First-principles data

Compound & Space group & expt. & Method & Volume [Å³ per atom] \\
\hline
Hf$_2$TeSH$_2$Br$_2$ & Pm & - & HSE06+D3 & 19.6 \\
Pt$_6$HfSc & P4/mmm & - & r2SCAN & 15.9 \\
Ni$_3$Co$_2$ & C2/m & - & r²SCAN+rVV10 & 10.5 \\
MgSr$_2$Sb$_2$ & Cmc2$_1$ & - & r2SCAN & 34.3 \\
ZnBa$_2$O$_3$ & C2/c & volume 17.36 Å³/atom (diffraction) & r2SCAN & 17.4 \\
MnTiSb & P4/nmm & - & GAM & 17.0 \\
Ga4AlN2As3 & R3m & - & PBEsol & 17.6 \\
Rh$_3$IrHf$_4$As$_4$ & P-43m & - & r2SCAN & 18.5 \\
Ga$_2$Y$_4$O & I4/mmm & - & PBEsol & 22.3 \\
MnCuRbS$_2$ & I-4m2 & - & PET-OMat-S (machine-learned potential) & 22.2 \\
HfNbTa6C4 & Cm & - & PET-OMAD-S (machine-learned potential) & 13.9 \\
Au$_4$Ni$_4$PdAgSr$_2$ & C2 & - & MACE-MPA-0 (machine-learned potential) & 18.8 \\
AlB2-type gadolinium diboride & - & - & PBEsol & 12.0 \\
C40 titanium disilicide & - & TiSi2 (Fddd): volume 14.14 Å³/atom (diffraction) & PBEsol & 13.8 \\
Sc2PSb & P4/mmm & - & r2SCAN & 22.2 \\
Zn$_2$PdTa & P4/mmm & - & r²SCAN+SOC & 14.8 \\
CoNiCu & P4/nmm & - & PET-OMat-S (machine-learned potential) & 11.1 \\
As$_3$S$_2$ & C2/m & - & rev-vdW-DF2 & 20.3 \\
K2NiF6 & Fm-3m & - & r2SCAN & 14.4 \\
Cu$_3$Rh & I4/mmm & - & r2SCAN & 12.1 \\
ordered Ta$_{1.5}$Nb$_{1.5}$Pt & R32 & - & r2SCAN & 17.3 \\
CrMo$_4$Nb & P4/mmm & - & MACE-MPA-0 (machine-learned potential) & 15.5 \\
ordered Al$_{0.25}$Ga$_{0.75}$Te$_{0.25}$S$_{0.5}$Se$_{0.25}$ & Cm & - & PET-OMAD-S+D3(BJ) (machine-learned potential) & 23.0 \\
InAg$_8$ & I4/mmm & - & r2SCAN & 17.7 \\